Calculated properties

| crystal | symmetry | system | functional | remark | result | expt. |
|---|---|---|---|---|---|---|
| Al4PAs2Sb | Pmm2 | - | HSE06 | - | calculated band gap 1.3 eV | - |
| CaGa5 | F-43m | - | PET-MAD-S 1.6 (machine-learned potential) | - | energy of formation -0.1 eV/atom | - |
| LiBO2 | P21/c | -2.25% uniaxial strain along [001], other dimensions held | revTPSS | - | hole mass (harmonic mean over directions) 2.041 m_e; energy relative to the unstrained cell 2.560 meV/atom; uniaxial stress, positive in tension -1.380 GPa | - |
| monoclinic ZrGeSi₂O₈ | Pm, monoclinic | - | rigid-ion Morse (force field) | without LO-TO splitting | top optical phonon 990 cm-1 | - |
| monoclinic CoAuSn₄ | C2/m, monoclinic | - | MACE-MPA-0 (machine-learned potential) | doubtful: it includes the strain energy of another functional's geometry | energy of formation 0.1 eV/atom | - |
| tetragonal TaNiSi₂ | I4/mmm, tetragonal | - | r²SCAN | - | density of states within about 0.2 eV of the Fermi level 0.693 states/eV per atom; mean Fermi velocity 3.261 10⁵ m/s | - |
| TaHf5CN5 | P3m1 | - | LDA | doubtful: it includes the strain energy of another functional's geometry | energy of formation -1.9 eV/atom | - |
| trigonal ordered Ga₀.₅Al₀.₅Sb | P3m1, trigonal | - | HSE06@PBE | - | calculated smallest direct gap 0.835 eV | - |
| SnSi5 | Amm2 | - | GFN1-xTB (tight binding) | - | shear modulus (Hill average) 33.95 GPa; Young's modulus (Hill average) 89.06 GPa | - |
| rock-salt LiCl | Fm-3m | - | r2SCAN+rVV10 | - | shear modulus (Hill average) 26.21 GPa; Young's modulus (Hill average) 63.75 GPa; elastic constant C11 68.60 GPa; elastic constant C12 21.84 GPa; elastic constant C44 28.29 GPa | shear modulus 19.23 GPa (rock salt, 295 K, Hill average of single-crystal constants, ultrasonic pulse), Young's modulus 47.97 GPa (NaCl structure, polycrystal, 298 K, Voigt-Reuss-Hill average of single-crystal constants, from single-crystal elastic constants), C11 49.4 GPa (300 K), C12 23.1 GPa (single crystal, 300 K), C44 24.95 GPa (single crystal, 300 K) |
| Janus SnSSe | P3m1 | - | PBE+D3(BJ) | - | elastic constant C33 31.55 GPa; elastic constant C44 10.89 GPa | - |
| orthorhombic Hf₂NbCN₂ | Immm, orthorhombic | - | GGA-PBE | - | calculated band gap 0.0 eV | - |
| cubic RbKRhF₆ | F4̄3m, cubic | +0.75% uniaxial strain along [001] | GGA-PBEsol | - | volume 17 Å³/atom | - |
| alpha-quartz silica | - | +2.25% uniaxial strain along [0001] | GGA-PBEsol | without LO-TO splitting | top optical phonon 1147 cm-1 | unstrained SiO2 (P3221): highest zone-centre phonon 1157 cm⁻¹ (1.5 K, infrared reflectivity fit) |
| rhombohedral ZnCdGeSiO₆ | R3, rhombohedral | - | r²SCAN | doubtful | hole mass (harmonic mean over directions) 2.330 m_e | - |
| NbTi3O8 | C222 | -0.5% biaxial strain in the (001) plane | GGA-PBE | - | net moment 0.0 μB/atom | - |
| trigonal ordered Cd₀.₅Mg₀.₅Te | P3m1, trigonal | - | PET-OMat-S (machine-learned potential) | - | energy of formation -0.7 eV/atom | - |
| tetragonal GeBi₂Te₄ | I4̄m2, tetragonal | - | PET-OMat-S (machine-learned potential) | without LO-TO splitting | top optical phonon 105 cm-1 | GeBi2Te4 (R-3m): highest zone-centre phonon 159.8 cm⁻¹ (single crystal, 4 K, Raman scattering) |
| tetragonal ordered InP₀.₅As₀.₅ | P4̄m2, tetragonal | - | LDA | without LO-TO splitting | top optical phonon 303 cm-1 | - |
| cubic perovskite barium titanate | - | - | GGA-PBE | - | calculated band gap 1.8 eV | band gap 3.41 eV (thermal gap from high-temperature equilibrium conductivity (above 600 C), conductivity minimum vs PO2) |
| cubic Ni₂HgGe | Fm3̄m, cubic | - | RPBE | - | volume 15 Å³/atom | - |
| tetragonal ordered Ge₀.₂Si₀.₈C | I4̄, tetragonal | -3% uniaxial strain along [110], other dimensions held | GFN1-xTB (tight binding) | - | hole mass (harmonic mean over directions) 0.733 m_e; energy relative to the unstrained cell 12.31 meV/atom; uniaxial stress, positive in tension -11.69 GPa | - |
| AuTe2I | Pmma | +2.4% biaxial strain in the (001) plane | SCAN | doubtful | density of states within about 0.2 eV of the Fermi level 0.094 states/eV per atom | - |
| CdSn2MgO4 | Pmm2 | at 6 GPa | r2SCAN+rVV10 | - | density of states within about 0.2 eV of the Fermi level 0.101 states/eV per atom | - |